First-principles data

compound  space group  case  theory  remark  result  experiment
Al$_{4}$AsP$_{3}$  R3m, no. 160  neutral missing Al atom (VAl) (site 1 of 4), cell size N$_{atoms}$ = 32  PBE  doubtful: the moment doesn't fit the electron count, so bands are partly filled on this k-mesh  theoretical largest energy gap near the Fermi level 0.890 eV; theoretical energy of the lowest unoccupied state relative to the highest occupied state 0.000 eV  -
O$_{4}$SiSn  Cmmm, no. 65  +3% (010) epitaxial strain, {110} in tetragonal indexing  HSE06@PBE  -  theoretical largest energy gap near the Fermi level 2.889 eV; theoretical energy of the lowest unoccupied state relative to the highest occupied state 2.889 eV  -
Li$_{2}$NbO$_{6}$Ta  R3, no. 146  neutral Ta on the Nb site (TaNb), cell size N$_{atoms}$ = 40  PBE0@PBE  -  theoretical largest energy gap near the Fermi level 6.183 eV; theoretical energy of the lowest unoccupied state relative to the highest occupied state 6.183 eV  -
B$_{2}$NP  P$\bar{4}$m2, no. 115  neutral missing B atom (VB), cell size N$_{atoms}$ = 32  r²SCAN+rVV10  -  theoretical largest energy gap near the Fermi level 0.467 eV; theoretical energy of the lowest unoccupied state relative to the highest occupied state 0.000 eV  -
zincblende MgTe  -  neutral interstitial Cu (Cu$_\text{i}$), cell size N$_{atoms}$ = 32  LAK  -  theoretical largest energy gap near the Fermi level 2.551 eV; theoretical energy of the lowest unoccupied state relative to the highest occupied state 0.099 eV  undoped MgTe (F-43m): band gap 3.5 eV (quoted in the Experimental column of Table 1)
ferroelectric LiTaO3  R3c  neutral O interstitial, 40-atom cell  PBEsol  -  theoretical largest energy gap near the Fermi level 3.118 eV; theoretical energy of the lowest unoccupied state relative to the highest occupied state 3.118 eV  undoped LiTaO3 (R3c): band gap 4.6 eV
rocksalt CsF  -  neutral missing F atom (VF), cell size N$_{atoms}$ = 32  PBE0  -  theoretical largest energy gap near the Fermi level 5.922 eV; theoretical energy of the lowest unoccupied state relative to the highest occupied state 1.484 eV; cell spin magnetic moment 1 μB; maximum atom-resolved spin moment 0.022 μB  undoped CsF (rocksalt, Fm-3m): band gap 9.9 eV
cubic BaO$_{3}$Zr  -  substitutional Fe on the Zr site (FeZr), 1 out of 8  PBE  -  theoretical largest energy gap near the Fermi level 0.902 eV; theoretical energy of the lowest unoccupied state relative to the highest occupied state 0.000 eV  undoped BaO3Zr (perovskite, Pm-3m): band gap 5.0 eV (powder, optical spectroscopy)
SnSiC2  P3m1  neutral C interstitial, 36-atom cell  RPBE  -  theoretical largest energy gap near the Fermi level 0.327 eV; theoretical energy of the lowest unoccupied state relative to the highest occupied state 0.327 eV  -
Al$_{4}$As$_{3}$GaSb$_{2}$  Cm, no. 8  -  HSE06@PBE  -  theoretical largest energy gap near the Fermi level 1.475 eV; theoretical energy of the lowest unoccupied state relative to the highest occupied state 1.475 eV  -
LuO$_{6}$ScY$_{2}$  R3, no. 146  -  PBEsol  -  theoretical largest energy gap near the Fermi level 4.251 eV; theoretical energy of the lowest unoccupied state relative to the highest occupied state 4.251 eV  -
AlInP$_{2}$  P1, no. 1  substitutional Sn on the Al site (SnAl) (site 4 of 4), 1 out of 8  PBE  -  theoretical largest energy gap near the Fermi level 1.053 eV; theoretical energy of the lowest unoccupied state relative to the highest occupied state 0.000 eV  Al0.5In0.5P (alloy, F-43m): smallest direct gap 2.61 eV (film, 6e+17 carriers per cm³, p-type cladding layer in laser structure, photoreflectance)
Al3InSb4  P-43m  -  HSE06  -  theoretical largest energy gap near the Fermi level 1.579 eV; theoretical energy of the lowest unoccupied state relative to the highest occupied state 1.579 eV  -
AsNa$_{3}$Se$_{3}$  P2$_{1}$3, no. 198  substitutional Si on the As site (SiAs), 1 out of 4  PBEsol  -  theoretical largest energy gap near the Fermi level 0.604 eV; theoretical energy of the lowest unoccupied state relative to the highest occupied state 0.519 eV  -
CdH$_{4}$O$_{4}$Zn  P2/m, no. 10  neutral missing O atom (VO) (1-fold site), cell size N$_{atoms}$ = 30  HSE06+D3(BJ)  -  theoretical largest energy gap near the Fermi level 4.222 eV; theoretical energy of the lowest unoccupied state relative to the highest occupied state 4.222 eV  -
Al$_{4}$Ga$_{3}$P$_{7}$  R3m, no. 160  neutral interstitial Cu (Cu$_\text{i}$), cell size N$_{atoms}$ = 42  PBEsol  -  theoretical largest energy gap near the Fermi level 1.283 eV; theoretical energy of the lowest unoccupied state relative to the highest occupied state 0.000 eV  -
cubic O$_{3}$SrTi  -  substitutional Ta on the Ti site (TaTi), 1 out of 8  WC  -  theoretical largest energy gap near the Fermi level 1.954 eV; theoretical energy of the lowest unoccupied state relative to the highest occupied state 0.000 eV  undoped O3SrTi (perovskite, Pm-3m): band gap 3.25 eV (indirect)
Al$_{3}$As$_{5}$In$_{2}$  Cm, no. 8  substitutional Hg on the In site (HgIn), 1 out of 6  PBEsol+D3(BJ)  -  theoretical largest energy gap near the Fermi level 0.488 eV; theoretical energy of the lowest unoccupied state relative to the highest occupied state 0.000 eV  -
CdMgO$_{3}$Zn  P$\bar{3}$m1, no. 164  -  HSE06  -  theoretical largest energy gap near the Fermi level 1.966 eV; theoretical energy of the lowest unoccupied state relative to the highest occupied state 1.966 eV  -
HfSiC2  R3m  neutral Si vacancy, 28-atom cell  PBE  -  theoretical largest energy gap near the Fermi level 0.601 eV; theoretical energy of the lowest unoccupied state relative to the highest occupied state 0.000 eV  -
Ge$_{5}$N$_{8}$Si  I$\bar{4}$, no. 82  substitutional O on the N site (ON) (next to 2 Ge and 1 Si), 6.25% O doping  r2SCAN  -  theoretical largest energy gap near the Fermi level 1.074 eV; theoretical energy of the lowest unoccupied state relative to the highest occupied state 0.354 eV  -
GeN$_{4}$Si$_{2}$  Cc, no. 9  neutral Si on the Ge site (SiGe), cell size N$_{atoms}$ = 28  HSE06@PBE  -  theoretical largest energy gap near the Fermi level 4.984 eV; theoretical energy of the lowest unoccupied state relative to the highest occupied state 4.984 eV  -
FNSrZn  P4/nmm, no. 129  -  PBE  -  theoretical largest energy gap near the Fermi level 1.500 eV; theoretical energy of the lowest unoccupied state relative to the highest occupied state 1.500 eV  -
LuO$_{7}$ScSi$_{2}$  C2, no. 5  neutral missing O atom (VO) (site 1 of 4), cell size N$_{atoms}$ = 33  HSE06  -  theoretical largest energy gap near the Fermi level 4.319 eV; theoretical energy of the lowest unoccupied state relative to the highest occupied state 4.319 eV  -